Calculated properties

CsLiCu2Se3 (space group P42/mmc) by r2SCAN => net magnetic moment 0.00 μB per atom
Mo3Sb2Te3 (space group C2/m), (20-1) surface by r2SCAN+rVV10 => ionization potential 4.65 eV
BiLiTe₂ (space group Fdd2) by r2SCAN+rVV10 => formation energy -0.57 eV per atom
Ga₇HLiN₇ (space group P3m1) by HSE06 => net magnetic moment 0.00 μB per atom
VMoO5 (space group P4/n) by r2SCAN+U => volume 13.4 Å³ per atom [measured: volume 13.30 Å³/atom (diffraction)]
Ca₄GeSe₅ (space group I4) by r2SCAN+rVV10 => formation energy -1.88 eV per atom
I₆Te₇Tl₂W₃ (space group P31m), (0001) slab by r2SCAN+rVV10 (remark: may be polar) => surface energy 0.10 J/m²
Ag₂O₄SiZn (space group I4̄) by r2SCAN => density-of-states mass of the electrons 0.33 mₑ, density-of-states mass of the holes 9.33 mₑ, electrons' least distance to the next band, among the states near their edge 4.99 eV, electron mass in the lightest direction 0.33 mₑ, electron mass in the heaviest direction 0.36 mₑ, distance from the electrons' edge to the other spin's 0.00 eV
Ta3Zn3C (space group Fd-3m) by r2SCAN, intrinsic part, bands filled at 300 K => spin Hall conductivity in r2SCAN -603 ħ/e S/cm, spin Hall conductivity in r2SCAN with the spin along its own flow 0 ħ/e S/cm
BiIMg₂ (space group I4̄2d) by r2SCAN => calculated band gap 1.42 eV
Co₂CuHf₂LiSn₂ (space group R3m), (101̄1) slab, ISPIN = 1 by r2SCAN (remark: may be polar) => surface energy 1.61 J/m²
magnesium telluride (space group Pnnm) by r2SCAN+rVV10 => net magnetic moment 0.00 μB per atom
Ca3ZrTi2Si3O15 (space group C2/c) by PBE0 => static dielectric constant 27.5
4H-indium(III) nitride by r2SCAN => formation energy -0.09 eV per atom [measured: InN (wurtzite, P63mc): formation enthalpy -17.6 kJ/mol (298 K)]
CaCo₂NiO₆ (space group P3̄1m) by r2SCAN+rVV10 => net magnetic moment 0.00 μB per atom
Ta4CoSi (space group Cmme) by r2SCAN => density 14.27 g/cm³, energy above competing phases 30 meV/atom, cohesive energy 7.27 eV/atom, states at Fermi level 0.65 per eV per atom